{"compound": "Ca₃SnTe₄", "space_group": "R3̄m", "method": "r2SCAN", "average volume per atom [Å³ per atom]": 32.7}
{"compound": "SbPO₂F₄", "space_group": "P2₁", "method": "r2SCAN+D4", "net magnetization [μ_B/atom]": 0.00}
{"compound": "K₆CdO₄", "space_group": "P6₃mc", "method": "r2SCAN", "D_calc [g cm⁻³]": 3.18, "E_coh per atom [eV/atom]": 2.86}
{"compound": "Cs₃AgS₂", "space_group": "R3̄c", "method": "r2SCAN, of the electrons alone", "optical index n": 1.859, "birefringence": 0.165}
{"compound": "Ti₂In", "space_group": "I4/mmm", "method": "r2SCAN", "net magnetization [μ_B/atom]": 0.00}
{"compound": "LuCo5", "space_group": "P6/mmm", "method": "r2SCAN", "D_calc [g cm⁻³]": 9.72, "energy above the convex hull of competing phases [meV atom⁻¹]": 30, "E_coh per atom [eV/atom]": 4.76, "D(EF) [per eV per atom]": 1.29}
{"compound": "Nb₄B₃C₂", "space_group": "Cmcm", "method": "PBE", "bulk elastic modulus [GPa]": 284}
{"compound": "AlCrF₅", "space_group": "Immm", "method": "r2SCAN+U+rVV10", "remark": "the magnetic order is undecided", "net magnetization [μ_B/atom]": 0.57}
{"compound": "Mg₄FeO₅", "space_group": "Cm", "method": "r2SCAN+U", "remark": "the magnetic order is undecided", "largest local moment [μB]": 3.49, "saturation magnetization [T]": 0.49, "E(lowest non-FM order) − E(FM) [meV per magnetic atom]": 0.0}
{"compound": "Na2In2SiS6", "space_group": "I-42d", "method": "r2SCAN+rVV10", "average volume per atom [Å³ per atom]": 25.7, "experiment": "Na2In2SiS6 (Cc): volume = 24.43 Å³/atom (293 K, diffraction)"}
{"compound": "Cs₂NiAuO₄", "space_group": "C2/m", "method": "r2SCAN+U", "remark": "the magnetic order is undecided", "largest local moment [μB]": 0.81, "saturation magnetization [T]": 0.06, "E(lowest non-FM order) − E(FM) [meV per magnetic atom]": 0.0}
{"compound": "Cs₂CaYBr₆", "space_group": "R3m", "method": "r2SCAN+rVV10", "average volume per atom [Å³ per atom]": 35.7}
{"compound": "TaRhPt", "space_group": "Imm2", "method": "r2SCAN", "average volume per atom [Å³ per atom]": 15.4}
{"compound": "FeP2O7", "space_group": "C2", "method": "r2SCAN+U", "largest local moment [μB]": 4.01, "saturation magnetization [T]": 0.00}
{"compound": "Gd2Bi", "space_group": "P4/nmm", "method": "r2SCAN", "E_form [eV/atom]": -0.77}
{"compound": "FeO(OH)", "space_group": "Cmc2₁", "system": "element: Fe", "method": "r2SCAN+rVV10, contact part", "contact contribution to the magnetic hyperfine field at the Fe site [T]": 28.3}
{"compound": "PaI3", "space_group": "P63/mmc", "method": "r2SCAN+rVV10", "average volume per atom [Å³ per atom]": 48.6}
{"compound": "KLiSc₂Te₄", "space_group": "R3̄m", "method": "r2SCAN+rVV10", "average volume per atom [Å³ per atom]": 28.8}
{"compound": "KLuP₂S₆", "space_group": "Fdd2", "method": "HSE06", "calculated bandgap [eV]": 4.12}
{"compound": "Zr₃Co₄NiB₂", "space_group": "P4/mbm", "method": "r2SCAN", "D_calc [g cm⁻³]": 7.77, "energy above the convex hull of competing phases [meV atom⁻¹]": 79, "E_coh per atom [eV/atom]": 5.73, "D(EF) [per eV per atom]": 0.48}
{"compound": "Al₂SiO₂N₂", "space_group": "Cmc2₁", "method": "r2SCAN", "E_form [eV/atom]": -2.21}
{"compound": "TcO(SO4)", "space_group": "C2/c", "method": "r2SCAN", "largest local moment [μB]": 1.59, "saturation magnetization [T]": 0.40}
{"compound": "Mg6Bi2PN", "space_group": "Fm-3m", "method": "r2SCAN+rVV10", "calculated bandgap [eV]": 0.96}
{"compound": "LaCo₂B₂C", "space_group": "I4/mmm", "method": "r2SCAN", "average volume per atom [Å³ per atom]": 11.7}
{"compound": "V2O3F", "space_group": "Amm2", "method": "PBE+U", "average volume per atom [Å³ per atom]": 10.9}
{"compound": "BiOsTcO₆", "space_group": "P312", "method": "r2SCAN", "average volume per atom [Å³ per atom]": 13.1}
{"compound": "ThIrSb", "space_group": "F4̄3m", "method": "PBE", "average volume per atom [Å³ per atom]": 25.7}
{"compound": "MnPt", "space_group": "I41/amd", "method": "r2SCAN", "average volume per atom [Å³ per atom]": 14.8, "experiment": "MnPt (P4/mmm): volume = 14.66 Å³/atom (diffraction)"}
{"compound": "Pt₂Sn₃", "space_group": "P6₃/mmc", "method": "PBE", "E_form [eV/atom]": -0.49}
{"compound": "TiPO₃F₃", "space_group": "P1̄", "method": "r2SCAN+rVV10", "average volume per atom [Å³ per atom]": 13.0}
{"compound": "hexagonal Na₃Bi", "space_group": "P6₃/mmc", "method": "HSE06", "E_form [eV/atom]": -0.46, "experiment": "formation enthalpy = -190.5 kJ/mol"}
{"compound": "LiAlTe2", "space_group": "I-42d", "method": "r2SCAN+rVV10", "D_calc [g cm⁻³]": 4.05, "energy above the convex hull of competing phases [meV atom⁻¹]": -56, "E_coh per atom [eV/atom]": 3.42}